Calculated properties

NiCu2Al [F-43m], at 3 GPa | WC | volume 11.5 Å³ per atom
ordered Ge2.5Si0.5N4 [Pm], at 20 GPa | PBE+D3(BJ) | computed band gap 2.88 eV
TaVCSi [R3m] | SCAN | density of states within about 0.2 eV of the Fermi level 0.880 states/eV per atom | mean Fermi velocity 3.546 10⁵ m/s
InSi2VO8 [I-4m2] | PBE | volume 10.4 Å³ per atom
Ga3AlB2N6 [P-6m2] | vdW-DF-cx | computed smallest direct gap 1.684 eV
B1 silver monochloride | PBEsol (remark: without LO-TO splitting) | top optical phonon 121 cm⁻¹ [experimental value: highest zone-centre phonon = 105 cm⁻¹ (290 K, far-infrared reflection)]
α-copper indium selenide, [110] axis strained uniaxially by +1.6% | PBEsol | volume 24.2 Å³ per atom [experimental value: unstrained CuInSe2 (I-42d): volume = 24.29 Å³/atom (diffraction)]
ordered In0.5Ga0.5As [Cm], Cm ordering, 61% unlike pairs | PET-MAD-S 1.6+D3(BJ) (machine-learned potential) | energy of formation -0.39 eV per atom
CdZn2Te3 [I-4m2] | r2SCAN+D3(BJ)-ATM | volume 30.3 Å³ per atom
Ag2Li4BiSb [P4/nmm] | MS2 | density of states within about 0.4 eV of the Fermi level 0.172 states/eV per atom
Sr2NbSnO6 [I4/m] | PBEsol | volume 13.6 Å³ per atom
InAlPAs [P3m1], ε_biax = -2.4% in the (0001) plane | GFN1-xTB (tight binding) | energy relative to the unstrained cell 10.75 meV/atom | mean in-plane stress, positive in tension -3.158 GPa